Computed values

formula & symmetry & system & functional & result & experiment \\
\hline
CaIn2PbCl6 & R3 & - & LDA & mean electronic relative permittivity 3.836; long-wavelength refractive index (mean over directions) 1.958; birefringence (extraordinary less ordinary index) -0.036 & - \\
CuAu-I-type MnPt & - & +1.5% biaxial strain in the (110) plane & SCAN & theoretical band gap 0.0 eV & unstrained MnPt (P4/mmm): band gap = 0 eV (metallic, no gap) \\
As$_{3}$In$_{7}$N$_{3}$Sb & Imm2 & -2.4% uniaxial strain along [001] & WC & density of states within about 0.4 eV of the Fermi level 0.145 states/eV per atom & - \\
Sr$_{2}$Bi$_{2}$O$_{7}$ (strontium bismuth oxide) & Imma & +1% biaxial strain in the (010) plane & r²SCAN+D4 & volume 15 Å³/atom & - \\
Al$_{2}$As$_{5}$In$_{5}$P$_{2}$ & R3m & - & PET-MAD-S 1.6 (machine-learned potential) & elastic constant C44 26.43 GPa; Poisson's ratio (Hill average) 0.295; Vickers hardness (empirical estimate) 4.454 GPa; longitudinal speed of sound in a polycrystal 4.573 km/s; transverse speed of sound in a polycrystal 2.465 km/s; elastic Debye temperature 276.5 K & - \\
TiMnTe$_{4}$ (titanium manganese telluride) & P$\bar{3}$m1 & - & rVV10 & lowest optical phonon at the zone centre (negative if imaginary) 24.73 cm⁻¹ & - \\
La-Y-Ga-In compound LaYGaIn & F$\bar{4}$3m & - & HSE12 & bulk modulus 58 GPa & - \\
Sc-Ni-Al compound Sc$_{2}$NiAl & Pmm2 & - & GGA-PBEsol & density of states within about 0.2 eV of the Fermi level 0.529 states/eV per atom; mean Fermi velocity 3.419 10⁵ m/s; shear modulus (Hill average) 42.49 GPa; Young's modulus (Hill average) 109.3 GPa; Poisson's ratio (Hill average) 0.286; longitudinal speed of sound in a polycrystal 5.793 km/s & - \\